According to r2SCAN+U fit to orders, iron(III) tantalate (space group I4_1md) (transition: Néel) has a MFA antiferromagnetic transition temperature T_N by energy-mapping analysis of 312 K, a Curie-Weiss temperature from energy mapping of -415 K, a magnon band width W_mag (fit to spin configurations) of 34 meV and a magnon velocity vm by energy-mapping analysis of 10.5 km s⁻¹. Measurements on FeTaO4 (P42/mnm) find a Curie-Weiss temperature of -456 K. At the r2SCAN+U fit to orders level, nickel(II) oxide (space group P6_3/mmc) (transition: Néel) shows a MFA antiferromagnetic transition temperature T_N by energy-mapping analysis of 362 K, a Curie-Weiss temperature from energy mapping of -319 K, a magnon band width W_mag (fit to spin configurations) of 101 meV and a magnon velocity vm by energy-mapping analysis of 30.5 km s⁻¹. Experimentally, NiO (Fm-3m) has a highest magnon energy of 117 meV (roughly, at 78 K, by inelastic neutron scattering, on a crystal with four domains). Experimentally, NiO (NaCl type, Fm-3m) has a Curie-Weiss temperature of -1300 K. According to r2SCAN+U fit to orders, mean field, the manganese oxide Mn5O8 (space group C2/m) (transition: Néel) has a MFA antiferromagnetic transition temperature T_N by energy-mapping analysis of 156 K. According to r2SCAN fit to orders, mean field, the manganese thallium phosphide Mn4TlP3 (space group P4/mmm) (transition: Néel) has a MFA antiferromagnetic transition temperature T_N by energy-mapping analysis of 1113 K. According to r2SCAN+U fit to orders, the potassium titanium fluoride KTiF3 (space group Pnma) (transition: Néel) has a MFA antiferromagnetic transition temperature T_N by energy-mapping analysis of 28 K, a Curie-Weiss temperature from energy mapping of -30 K, a magnon band width W_mag (fit to spin configurations) of 7 meV and a magnon velocity vm by energy-mapping analysis of 3.6 km s⁻¹. At the r2SCAN fit to orders, mean field level, AgCo2SeCl3 (space group P2221) (transition: Néel) shows a MFA antiferromagnetic transition temperature T_N by energy-mapping analysis of 226 K. At the r2SCAN+U fit to orders level, ferrous oxide (space group I4_1/acd) (transition: Néel) shows a MFA antiferromagnetic transition temperature T_N by energy-mapping analysis of 261 K, a Curie-Weiss temperature from energy mapping of -330 K, a magnon band width W_mag (fit to spin configurations) of 54 meV and a magnon velocity vm by energy-mapping analysis of 13.5 km s⁻¹. Experimentally, FeO (Fm-3m) has a Curie-Weiss temperature of -570 K (fit above 198 K; probably not exactly stoichiometric, magnetic susceptibility). According to r2SCAN+U fit to orders, mean field, the rubidium cobalt fluoride RbCoF4 (space group Cmcm) (transition: Néel) has a MFA antiferromagnetic transition temperature T_N by energy-mapping analysis of 476 K.